With PET-MAD-S 1.6+D3(BJ) (machine-learned potential), we obtain for KNaSe (P4/nmm) an elastic stiffness c44 of 9.17 GPa, a Voigt-Reuss-Hill Poisson ratio ν_VRH of 0.287, a polycrystalline P-wave velocity of 3.779 km s⁻¹, a polycrystalline transverse sound velocity of 2.066 km s⁻¹ and a Debye characteristic temperature from elastic data of 219.7 K.
Calculations on SnCdO2 (Pmm2, #25) with PBE+D3(BJ) yield a calculated smallest direct gap of 0.326 eV.
With DFT-PBE, we obtain for NbSSe (P3m1, #156) (remark: doubtful: it includes the strain energy of another functional's geometry) a formation energy per atom of -0.95 eV/atom.
With GW (G0W0@PBE), we obtain for orthorhombic GeS (Pnma) (+2% uniaxial strain along [001], other dimensions held) a calculated smallest direct gap of 1.674 eV. In experiments on unstrained GeS (Pnma), the smallest direct gap is 1.7 eV (single crystal, 20 K, photoreflectance).
Calculations on Pb5SnC4Ge2 (P3m1, #156) with DFT-PBEsol yield an electronic DOS in a window of about ±0.4 eV centered on the Fermi energy of 0.241 states/eV per atom.
Calculations on CuLi2Cl3 (P-3m1, #164) (at p = 9 GPa) with WC yield a calculated band gap Eg of 3.38 eV.
With DFT-PBEsol, we obtain for B2 AlRu (Pm-3m, #221) (under biaxial strain of -0.5% in the (111) plane) (remark: without LO-TO splitting) a highest optical phonon frequency at Γ of 331 1/cm.
Calculations on WMoNi5Ir (Amm2) with PET-OMat-S (machine-learned potential) yield a wavenumber of the lowest-lying optical phonon at the Brillouin zone centre (negative if imaginary) of 101.1 1/cm.
With optB88-vdW, we obtain for GeSb2SeTe3 (R3m, #160) (uniaxial [11-20] strain of -1.5%) a strain energy of 1.153 meV/atom and a uniaxial tensile stress (negative in compression) of -0.785 GPa.
Calculations on Co2Ni2SiGe (P-6m2) (at 6 GPa) with DFT-PBE yield an electronic DOS in a window of about ±0.2 eV centered on the Fermi energy of 0.713 states/eV per atom.
Calculations on C14 Mn2Ti (under biaxial strain of -1% in the (0001) plane) with DFT-PBEsol yield a lattice parameter along the a axis of 4.626 Å, a c-axis length of 7.796 Å, a crystal density of 7.253 g/cm^3, an average nearest-neighbor distance ⟨dNN⟩ of 2.423 Å, a distance from titanium to the closest atom in its first coordination shell of 2.716 Å and a longest Ti–X distance (X = first-shell neighbor) of 2.911 Å. As measured, unstrained Mn2Ti (MgZn2 type (C14), P63/mmc) has a = 4.81, c = 7.88 Å.
Calculations on Ta2AlLuSe8 (Cm, #8) with DFT-PBEsol yield a formation energy per atom of -0.77 eV/atom.
With PBE+D3(BJ), we obtain for 1T-TaS2 (P-3m1, #164) (remark: without LO-TO splitting) a highest optical phonon frequency at Γ of 377 1/cm. As measured, TaS2 (2H, P63/mmc) has a highest zone-centre phonon of 400 cm⁻¹ (Raman spectroscopy).
With MACE-MPA-0 (machine-learned potential), we obtain for AlGa2In3N6 (Cm, #8) a K0 of 126 GPa.
Calculations on wurtzite Si0.5Ge0.5 with rSCAN yield a wavenumber of the lowest-lying optical phonon at the Brillouin zone centre (negative if imaginary) of 77.38 1/cm.
Calculations on HgY (Pm-3m, #221) with WC yield an electronic DOS in a window of about ±0.2 eV centered on the Fermi energy of 1.164 states/eV per atom and a Fermi velocity averaged over the Fermi surface of 3.220 10⁵ m/s.